We ran r²SCAN on half-Heusler ZrCoSb (F-43m) and found that its atomic volume is 18.6 Å3/atom. We ran MACE-MPA-0+D3(BJ) (machine-learned potential) on tetragonal YSi₂NbO₈ (I4̄m2, no. 119) and found that its atomic volume is 11.3 Å3/atom. When tetragonal MgCl₂ (anhydrous magnesium chloride) (P4̄m2, no. 115) is calculated with r2SCAN+D4, the atomic volume is 26.2 Å3/atom. In experiments on MgCl2 (P-3m1), the volume is 22.68 Å³/atom (diffraction). We ran r2SCAN+rVV10 on orthorhombic As (arsenic) (Cmce, no. 64) (P = 2 GPa) (remark: doubtful: it relaxed to a cell whose proportions differ from the given one's by over 8%) and found that its atomic volume is 22.2 Å3/atom. In the lab, As (Cmce) at ambient pressure shows a volume of 22.43 Å³/atom (diffraction). We ran PBE on tetragonal CsLaMoO₅ (P4/nmm, no. 129) (P = 3 GPa) and found that its atomic volume is 18.0 Å3/atom. When vanadium(IV) oxide(R) is calculated with MACE-MPA-0 (machine-learned potential) (remark: doubtful: it relaxed to a cell whose proportions differ from the given one's by over 8%), the atomic volume is 10.3 Å3/atom. Experimentally, VO2 (P42/mnm) has a volume of 9.77 Å³/atom (diffraction). We ran LDA on orthorhombic AgInCuSn (Pmn2₁, no. 31) and found that its atomic volume is 19.3 Å3/atom. We ran PBEsol on anti-Ruddlesden-Popper Ca₄Sb₂O (under biaxial strain of +1.6% in the (001) plane) and found that its atomic volume is 25.5 Å3/atom. Experiment gives unstrained Ca4Sb2O (I4/mmm) a volume of 25.53 Å³/atom (diffraction). When tetragonal SrPbSn₂O₆ (P4/mmm, no. 123) is calculated with r²SCAN, the atomic volume is 13.5 Å3/atom. We ran MACE-MPA-0 (machine-learned potential) on hexagonal TiWGe (P6̄2m, no. 189) (under biaxial strain of -1% in the (112̄0) plane) and found that its atomic volume is 15.6 Å3/atom. We ran PBEsol on cubic AuInCr₄S₈ (F4̄3m, no. 216) and found that its atomic volume is 18.3 Å3/atom. We ran LDA on tetragonal YNbO₄ (yttrium orthoniobate) (P4̄m2, no. 115) (P = 10 GPa) and found that its atomic volume is 10.6 Å3/atom. In the lab, YNbO4 (C2/c) at ambient pressure shows a volume of 12.36 Å³/atom (diffraction).